Calculated properties

RuRhCo8 (P3m1), +2% uniaxial strain along [11-20] / GGA-PBE / average volume per atom 12 Å³/atom
B6N5P (R32), at 2 GPa / GFN1-xTB (tight binding) / CBM effective mass 1.20 m_0
W2O5 (Cmmm), +1% biaxial strain in the (001) plane / r²SCAN / DOS near E_F (about ±0.2 eV) 0.274 states/eV per atom
TiPt2S2Se4, sheet, +2% uniaxial strain along a shortest lattice vector / GGA-PBE (remark: doubtful) / CBM depth below vacuum 4.9 eV
Si3C2Ge (P3m1), at 1.5 GPa / GGA-PBEsol / DOS near E_F (about ±0.4 eV) 0.185 states/eV per atom
SrEuCuO4 (I4mm) / r²SCAN / DOS near E_F (about ±0.2 eV) 0.915 states/eV per atom / degree of spin polarisation around E_F 75.83 % / largest single-site spin moment (m_max) 6.158 μB
Co2NiSi6 (P-3m1), -2.4% biaxial strain in the (0001) plane / GGA-PBE / average volume per atom 13 Å³/atom
TiSi2O6 (C222) / GGA-PBE / average volume per atom 16 Å³/atom
AgBiI4 (Imma) / PET-OMAD-S+D3(BJ) (machine-learned potential) / average volume per atom 33 Å³/atom
L10 CoNi / GGA-PBEsol / total magnetic moment per atom 1.2 μB per atom; vs expt.: CoNi (Fm-3m): saturation moment per atom = 1.2 μB (extrapolated to 0 K and infinite field, magnetic induction)
SnSi4C5 (R3m) / GFN1-xTB (tight binding) / stiffness matrix element C13 82.28 GPa / stiffness matrix element C33 422.9 GPa / stiffness matrix element C44 92.19 GPa
tetragonal HfO2, +1% uniaxial strain along [001] / GGA-PBEsol / computed energy band gap 4.6 eV; vs expt.: unstrained HfO2 (phase not stated): band gap = 5.8 eV (approximate value)
calcite-type FeBO3 (R-3c), +1.6% uniaxial strain along [0001], other dimensions held / GGA-PBEsol (remark: not the ground state) / total magnetic moment per atom 0.9 μB per atom
SnSeTe (R3m) / rev-vdW-DF2 / DOS near E_F (about ±0.2 eV) 0.675 states/eV per atom / mean Fermi speed 6.217 10⁵ m/s
AlBNAs (P-6m2), on the lattice of AlBNP / PET-MAD-S 1.6+D3(BJ) (machine-learned potential) / stiffness matrix element C11 498.9 GPa / stiffness matrix element C12 228.7 GPa / stiffness matrix element C13 12.36 GPa / stiffness matrix element C33 43.21 GPa / stiffness matrix element C44 -4.26 GPa
CaMg3H8 (Immm), at 6 GPa / GGA-PBEsol / CBM effective mass 0.53 m_0
TiSi3C4 (P3m1) / revPBE (remark: doubtful: it includes the strain energy of another functional's geometry) / formation enthalpy -0.2 eV/atom
Hg10SSe8Te (Cm) / PET-MAD-S 1.6 (machine-learned potential) / VRH shear modulus G 12.74 GPa / Young's modulus (Voigt–Reuss–Hill average) 34.96 GPa / Poisson's ratio (Voigt–Reuss–Hill average) 0.372 / isotropic aggregate V_P 2.836 km s⁻¹ / shear sound speed (polycrystalline) 1.282 km s⁻¹ / Θ_D (elastic) 138.6 K
IrSb3 (Im-3) / LAK / average volume per atom 26 Å³/atom; vs expt.: volume = 24.73 Å³/atom (diffraction)
Ti2V2Mn2FeCo (P4mm) / AM05 / total magnetic moment per atom 0.0 μB per atom
SrCaRu2O6 (I-42m), +2% biaxial strain in the (001) plane / SevenNet-l3i5 (machine-learned potential) / strain-induced change in total energy 6.196 meV per atom / average of the two in-plane principal stresses (tension taken as positive) 4.028 GPa
BaSrTi2O6 (Cm), -1.5% biaxial strain in the (001) plane / rigid-ion Morse (force field) (remark: doubtful) / average volume per atom 12 Å³/atom
TiIn3O6 (R3) / r2SCAN+rVV10 / DOS near E_F (about ±0.2 eV) 0.288 states/eV per atom / degree of spin polarisation around E_F 74.67 % / largest single-site spin moment (m_max) 0.491 μB
Na2Mn3GaO8 (C2/c) / r²SCAN / largest single-site spin moment (m_max) 3.770 μB